Calculated properties

Compound  Space group  System  expt.  Method  Result
GeSb2Se2Te2  -  ultrathin sheet, strained +3.6% along both in-plane axes  -  CHGNet 0.3.0 (machine-learned potential)  E_strained − E_unstrained 6.900 meV/atom; average in-plane stress σ_2D (+ tensile, − compressive) 1.397 N/m
monoclinic PtNi3Ge4  Pm  -  -  DFT-r2SCAN  density of states within about 0.2 eV of the Fermi energy 0.285 states/eV per atom
monoclinic ordered Ga0.5Al0.5P  Cm  -1.5% [010] uniaxial strain  -  DFT-PBE  V/N 20.7 Å³ per atom
rhombohedral CrFeCo4Ge2  R-3m  (0001) plane strained biaxially by -2%  -  DFT-PBEsol  V/N 11.0 Å³ per atom
CuAlCr4S8  F-43m  +1% biaxial strain in the (111) plane, other dimensions held  unstrained CuAlCr4S8 (F-43m): ordered moment 2.2 μB (for Cr, 2 K, powder neutron diffraction)  DFT-PBE  largest atomic spin magnetic moment 2.915 Bohr magnetons; E_strained − E_unstrained 2.085 meV/atom; ⟨σ_∥⟩ (tension positive) 2.055 GPa
TaNbP2  P3m1  -  -  DFT (LDA)  Fermi velocity averaged over the Fermi surface 2.031 10⁵ m/s
orthorhombic SiSSe  I212121  using the GeSSe cell parameters  -  HSE06@PBE  calculated band gap 3.49 eV
monoclinic nickel phosphorus trisulfide  C2/m  (001) plane strained biaxially by +1%  -  DFT-HSE06  magnetic moment per atom 0.00 Bohr magnetons per atom
hexagonal HfVS4  P-6m2  without spin polarization  -  DFT-PBEsol  density of states within about 0.4 eV of the Fermi energy 0.522 states/eV per atom
orthorhombic CdZn3Se3Te  Pmm2  +5.4% [010]/[100] shear strain  -  DFT-PBE  mean nearest-neighbour distance 2.549 Å; minimum distance from Se to its nearest neighbors 2.507 Å; maximum first-shell bond length around selenium 2.673 Å
trigonal Ni5Pd  P-3m1  -  -  DFT-PBEsol  formation energy from the elements 0.09 eV per atom
trigonal ordered Mg0.5Zn0.5O  P3m1  ε_biax = +2% in the (10-10) plane, all other strains zero  -  DFT-PBEsol  electron effective mass m* 0.23 m_0
hexagonal Mg2Ti3O8  P63mc  +0.75% [0001] uniaxial strain  -  DFT-PBEsol  V/N 10.9 Å³ per atom
thallium iodide  -  ultrathin sheet  -  r2SCAN+rVV10  a-axis lattice constant 4.908 Å; mean nearest-neighbour distance 3.278 Å; minimum distance from Tl to its nearest neighbors 3.278 Å; maximum first-shell bond length around thallium 3.480 Å
SrLa2TiO6  R32  -  -  DFT-PBEsol  a-axis lattice constant 6.077 Å; lattice parameter c 15.84 Å; mass density 5.008 g/cm³; mean nearest-neighbour distance 2.083 Å
tetragonal ordered Mg0.5Zn0.5Te  P-4m2  (110) plane strained biaxially by +0.8%  -  SCAN  calculated band gap 1.81 eV